Computed values

Compound  Space group  Case  expt.  Functional  Remark  Result
Mg2Co3Cu3C2  P-4m2, no. 115  -  -  LAK  doubtful: it includes the strain energy of another functional's geometry  formation energy per atom 0.30 eV/atom
rock-salt vanadium nitride  Fm-3m, no. 225  -  volume = 8.77 Å³/atom (diffraction)  rSCAN  -  volume per atom 8.6 Å^3/atom
KCdI3  Pm-3m, no. 221  pressure: 6 GPa  -  r2SCAN  without LO-TO splitting  highest Γ-point phonon frequency 189 cm^-1
SiGe  P63/mmc, no. 194  -  -  SevenNet-l3i5 (machine-learned potential)  -  elastic constant C44 36.78 GPa; ν (Hill average) 0.396; polycrystalline longitudinal sound velocity 4.626 km/s; transverse sound velocity v_t of the polycrystalline aggregate 1.916 km/s; Θ_D (elastic) 245.3 K
InP (indium phosphide)  -  (001) biaxial strain, ε = +2%  unstrained InP (F-43m): band gap = 1.34 eV (298 K)  HSE06@PBE  -  theoretical lowest direct bandgap 0.809 eV
chalcopyrite NaPN2  -  -  -  PBE  -  conduction-band effective mass 0.95 mₑ
MgHg4S5  I-4m2  -  -  PBE0  -  theoretical E_g 1.58 eV
BaSr2Ti3O9  P-3m1, no. 164  -  -  HSE06  -  theoretical lowest direct bandgap 3.515 eV